| crystal | space group | system | functional | remark | result | experimental value |
|---|---|---|---|---|---|---|
| monoclinic CdHf<sub>4</sub>Pd | #12 | under uniaxial strain of -3% in the [010] direction, other dimensions fixed | DFT-PBE | - | density of states within about 0.2 eV of the Fermi level 0.474 states/eV per atom; energy relative to the unstrained cell 11.36 meV/atom; uniaxial stress, positive in tension -6.201 GPa | - |
| tetragonal CaO<sub>9</sub>Pb<sub>2</sub>Ti<sub>3</sub> | #99 | - | MACE-MPA-0+D3(BJ) (machine-learned potential) | - | volume 12.4 Å³ per atom | - |
| IrCo2NiAl4 | P4/mmm | - | PET-OMat-S (machine-learned potential) | - | shear modulus (Hill average) 95.09 GPa; Young's modulus (Hill average) 242.5 GPa; elastic constant C11 263.1 GPa; elastic constant C12 142.1 GPa; elastic constant C13 135.6 GPa; elastic constant C33 264.7 GPa | - |
| Mn2NdSi2 | I4/mmm | [110] axis strained uniaxially by +2.25% | PBEsol+U | - | net moment 1.30 μB per atom | unstrained Mn2NdSi2 (ThCr2Si2 type, I4/mmm): saturation moment per atom = 1.03 μB (powder, 4.2 K, at 20 kOe, Faraday method) |
| cubic CaFeH<sub>6</sub>Mg | #216 | (110)-plane biaxial strain: +1.5%, cell clamped out of plane | GW (G₀W₀@PBE) | - | calculated band gap 2.61 eV | - |
| orthorhombic Ga<sub>2</sub>HgS<sub>4</sub> | #40 | - | DFT (r2SCAN) | - | density 4.836 g/cm³; mean distance to the nearest neighbour 2.308 Å; lattice constant a 7.767 Å; lattice constant b 7.804 Å; lattice constant c 10.61 Å | Ga2HgS4 (defect chalcopyrite, I-4): density = 5 g/cm³ |
| wurtzite AlP | #186 | (0001) biaxial strain, ε = -1% | DFT (r2SCAN) | - | lowest optical phonon at the zone centre (negative if imaginary) 112.7 cm⁻¹ | - |
| MgCdZnO3 | P3m1 | - | DFT-PBEsol | - | shear modulus (Hill average) 27.66 GPa; Young's modulus (Hill average) 76.94 GPa; elastic constant C11 155.6 GPa; elastic constant C12 92.81 GPa; elastic constant C13 96.75 GPa; elastic constant C33 179.8 GPa | - |
| C-type Lu<sub>2</sub>O<sub>7</sub>Si<sub>2</sub> | - | +2.4% [100] uniaxial strain | DFT-PBEsol | - | static permittivity 9.1 | - |
| rhombohedral CdS<sub>6</sub>Zn<sub>5</sub> | #160 | under uniaxial strain of +2% in the [0001] direction, other dimensions fixed | Stillinger-Weber (force field) | - | energy relative to the unstrained cell 2.769 meV/atom; uniaxial stress, positive in tension 2.029 GPa | - |
| monoclinic Hf<sub>2</sub>NbO<sub>8</sub>Ti | #3 | under uniaxial strain of +1.5% in the [010] direction, other dimensions fixed | DFT-PBEsol | doubtful: the average over energy may be far from the value at the Fermi level itself, and can even change the other way | density of states within about 0.4 eV of the Fermi level 0.327 states/eV per atom; spin polarisation near the Fermi level 55.34 % | - |
| Ti5Ga4 | P63/mcm | +2% uniaxial strain along [0001] | DFT-PBEsol | - | volume 15.8 Å³ per atom | unstrained Ti5Ga4 (P63/mcm): volume = 16.21 Å³/atom (diffraction) |
| trigonal SeTe<sub>3</sub>W<sub>2</sub> | #164 | - | DFT-PBE | - | hole mass (harmonic mean over directions) 0.645 m_e | - |
| orthorhombic Al<sub>2</sub>O<sub>5</sub>Ti | #36 | +1% [010] uniaxial strain | optB88-vdW | - | calculated smallest direct gap 3.375 eV | - |
| ZnGeN2 | P3m1 | +2.4% uniaxial strain along [11-20] | DFT-PBE | - | volume 12.1 Å³ per atom | unstrained ZnGeN2 (Pna21): volume = 11.40 Å³/atom (diffraction) |
| rhombohedral BrCl<sub>3</sub>K<sub>4</sub> | #166 | (0001) biaxial strain, ε = +2% | DFT (r2SCAN) | - | mean electron mass 0.44 electron masses | - |